DFT results

When rhombohedral Na$_{3}$WO$_{3}$F$_{3}$ in R3 is calculated with DFT-HSE06, the V/N is 13.5 A^3/atom.
We ran r2SCAN+D3(BJ) on trigonal ordered CrS$_{1.5}$Se$_{0.5}$ in P3m1 (at 4 GPa) and found that its V/N is 15.7 A^3/atom.
When tetragonal ScSbO$_{4}$ in I4$_{1}$/a is calculated with HISS, the V/N is 11.0 A^3/atom.
When Nb2CdC in P63/mmc is calculated with DFT-r2SCAN, the V/N is 15.8 A^3/atom.
When high-pressure orthorhombic iron tetraphosphide is calculated with OFR2, the V/N is 14.0 A^3/atom. Measurements on it find a volume of 14.13 Å³/atom (diffraction).
When NaGaAs in C2/m is calculated with BLYP+D3(BJ), the V/N is 22.3 A^3/atom.
We ran DFT-r2SCAN on CaMgAg in I4mm and found that its V/N is 24.4 A^3/atom.
When orthorhombic HfVC in Pmn2$_{1}$ is calculated with DFT-r2SCAN, the V/N is 13.4 A^3/atom.